Task: estimate the PBE result for trigonal FeMnNi in P3m1.
Answer: N(E) within ~0.2 eV of E_F 1.252 states/eV per atom and average Fermi velocity 2.844 10⁵ m/s

Q: What does PBEsol give for tetragonal Mn6SiSnC2 in P4/mmm (+2.4% (001) biaxial strain)?
A: The N(E) within ~0.2 eV of E_F is 0.747 states/eV per atom, the spin polarization near the Fermi level is -36.44 %, the largest single-site spin moment (m_max) is 1.093 μ_B and the mean in-plane stress (negative in compression) is 11.73 GPa.

Task: estimate the WC result for orthorhombic Fe4Co3Ni in Cmmm.
Answer: N(E) within ~0.2 eV of E_F 1.003 states/eV per atom, spin polarization near the Fermi level -70.60 % and largest single-site spin moment (m_max) 2.689 μ_B

Q: What does PBEsol give for B2 AlRu in Pm-3m (-3% uniaxial strain along [111])?
A: The N(E) within ~0.2 eV of E_F is 0.754 states/eV per atom, the average Fermi velocity is 5.775 10⁵ m/s, the elastic strain energy is 14.36 meV per atom and the σ_uniaxial (tensile > 0) is -12.00 GPa.

Task: estimate the PBEsol result for hexagonal LaPd2Ga3 in P6/mmm (-1.2% (10-10) biaxial strain).
Answer: N(E) within ~0.2 eV of E_F 0.412 states/eV per atom, elastic strain energy 3.757 meV per atom and mean in-plane stress (negative in compression) -2.752 GPa

Task: estimate the PW91 result for cubic ruthenium monosilicide in Fm-3m (remark: doubtful).
Answer: N(E) within ~0.2 eV of E_F 0.284 states/eV per atom

Task: estimate the LDA result for orthorhombic ordered Hf1.5Zr0.5N in Amm2 (-2.4% strain applied along the [001] axis).
Answer: N(E) within ~0.2 eV of E_F 0.445 states/eV per atom

Task: estimate the LDA result for tetragonal SnZnSe2 in P4/mmm (using the SnZnTe2 cell parameters).
Answer: N(E) within ~0.2 eV of E_F 0.531 states/eV per atom and average Fermi velocity 5.115 10⁵ m/s

Task: estimate the r2SCAN result for tetragonal CsAgF3 in I4/mcm (-1.2% (100) biaxial strain).
Answer: N(E) within ~0.2 eV of E_F 0.209 states/eV per atom, elastic strain energy 1.830 meV per atom and mean in-plane stress (negative in compression) -1.183 GPa

Q: What does LDA give for rhombohedral Hf2Ta3C5 in R-3m (-1% (0001) biaxial strain)?
A: The N(E) within ~0.2 eV of E_F is 0.261 states/eV per atom.

Task: estimate the revPBE+SOC result for In in Im-3m (-1% uniaxial strain along [111]).
Answer: N(E) within ~0.2 eV of E_F 0.472 states/eV per atom and average Fermi velocity 14.42 10⁵ m/s

Task: estimate the PBE result for rock-salt CrN in Fm-3m (remark: not the ground state).
Answer: N(E) within ~0.2 eV of E_F 1.105 states/eV per atom, average Fermi velocity 2.156 10⁵ m/s, spin polarization near the Fermi level 73.29 % and largest single-site spin moment (m_max) 2.515 μ_B
In experiments on it, the ordered moment is 2.4 μB (for Cr, in the orthorhombic phase below the Néel point, by neutron diffraction).

Task: estimate the LDA result for WSiC2 in Pmn21.
Answer: N(E) within ~0.2 eV of E_F 0.449 states/eV per atom

Task: estimate the PBEsol result for cubic MnCoSe in F-43m (using the MnCoTe cell parameters).
Answer: N(E) within ~0.2 eV of E_F 0.721 states/eV per atom, average Fermi velocity 2.385 10⁵ m/s, spin polarization near the Fermi level 95.27 % and largest single-site spin moment (m_max) 3.596 μ_B

Task: estimate the LDA result for monoclinic Fe2CoNi in Cm (under 10 GPa).
Answer: N(E) within ~0.2 eV of E_F 1.095 states/eV per atom, average Fermi velocity 2.322 10⁵ m/s, spin polarization near the Fermi level -34.54 % and largest single-site spin moment (m_max) 2.433 μ_B

Task: estimate the PBE result for hexagonal GaPb3 in P6_3/mmc.
Answer: N(E) within ~0.2 eV of E_F 0.562 states/eV per atom

Q: What does PBE give for trigonal TlAl2 in P-3m1?
A: The N(E) within ~0.2 eV of E_F is 0.448 states/eV per atom and the average Fermi velocity is 11.50 10⁵ m/s.

Q: What does PBE give for hexagonal Tl3Ge in P6_3/mmc (remark: doubtful: it relaxed to a cell whose proportions differ from the given one's by over 8%)?
A: The N(E) within ~0.2 eV of E_F is 0.483 states/eV per atom.

Task: estimate the SCAN result for hexagonal Au2AlSn in P-6m2 (-2.25% strain applied along the [0001] axis).
Answer: N(E) within ~0.2 eV of E_F 0.271 states/eV per atom, average Fermi velocity 11.39 10⁵ m/s, elastic strain energy 5.185 meV per atom and σ_uniaxial (tensile > 0) -3.463 GPa

Task: estimate the LDA result for tetragonal Hf2TaC3 in I4/mmm.
Answer: N(E) within ~0.2 eV of E_F 0.219 states/eV per atom

Task: estimate the PBEsol result for orthorhombic CuGaCd in Pmmm (-0.75% (001) biaxial strain).
Answer: N(E) within ~0.2 eV of E_F 0.306 states/eV per atom, average Fermi velocity 10.55 10⁵ m/s and elastic strain energy 2.062 meV per atom

Task: estimate the r2SCAN result for trigonal ordered W0.5Mo0.5N in P-3m1 (+1% (0001) biaxial strain).
Answer: N(E) within ~0.2 eV of E_F 0.434 states/eV per atom and average Fermi velocity 7.371 10⁵ m/s

Task: estimate the PBE result for rhombohedral Mo4Te3 in R-3m (+1.6% equibiaxial strain in (0001), other strain components zero).
Answer: N(E) within ~0.2 eV of E_F 0.734 states/eV per atom, elastic strain energy 6.177 meV per atom and mean in-plane stress (negative in compression) 3.304 GPa

Q: What does r2SCAN give for monoclinic ordered Ta0.4Nb0.6N in C2/m (under 8 GPa)?
A: The N(E) within ~0.2 eV of E_F is 0.332 states/eV per atom.

Task: estimate the revPBE result for PdTiN2 in P63/mmc (on the lattice of CuTiN2).
Answer: N(E) within ~0.2 eV of E_F 0.472 states/eV per atom

Task: estimate the r2SCAN result for cubic Mn3Al in Fm-3m (remark: not the ground state).
Answer: N(E) within ~0.2 eV of E_F 0.677 states/eV per atom, average Fermi velocity 2.425 10⁵ m/s, spin polarization near the Fermi level 47.57 % and largest single-site spin moment (m_max) 2.842 μ_B

Task: estimate the r2SCAN+rVV10 result for tetragonal Sr2TiNbO6 in P4/mmm (-3% equibiaxial strain in (001), other strain components zero) (remark: doubtful: the k-mesh, or the interpolation on it, may be too coarse).
Answer: N(E) within ~0.2 eV of E_F 0.185 states/eV per atom

Task: estimate the r2SCAN result for La3Si2 in P4/mbm.
Answer: N(E) within ~0.2 eV of E_F 1.012 states/eV per atom

Q: What does r2SCAN+D3(BJ) give for fluorite-type germania?
A: The N(E) within ~0.2 eV of E_F is 0.026 states/eV per atom.

Q: What does PW91 give for rhombohedral Co3Pd2Ni2 in R3m?
A: The N(E) within ~0.2 eV of E_F is 1.318 states/eV per atom, the spin polarization near the Fermi level is -73.84 % and the largest single-site spin moment (m_max) is 1.811 μ_B.

Q: What does PBE give for tetragonal ZrCd2 in I4/mmm (+3% equibiaxial strain in (001), other strain components zero)?
A: The N(E) within ~0.2 eV of E_F is 0.719 states/eV per atom, the average Fermi velocity is 4.778 10⁵ m/s, the elastic strain energy is 19.16 meV per atom and the mean in-plane stress (negative in compression) is 4.286 GPa.

Q: What does PBEsol give for orthorhombic TiIrO4 in Cmmm (ε = +1.5% along [001], all other strain components zero)?
A: The N(E) within ~0.2 eV of E_F is 0.381 states/eV per atom and the elastic strain energy is 3.768 meV per atom.